Computed values

Ca4Zn3Sn (R-3m) by PET-MAD-S 1.6 (machine-learned potential) -> V/N 25 A^3/atom
BaZrO3 (R-3c) by PBEsol -> V/N 15 A^3/atom; vs expt.: BaZrO3 (Pm-3m): volume 14.73 Å³/atom (diffraction)
InAl<sub>2</sub>PSb<sub>2</sub> (#8) by SevenNet-0 (machine-learned potential) -> V/N 29 A^3/atom
LuWN<sub>3</sub> (#161) by r2SCAN -> V/N 12 A^3/atom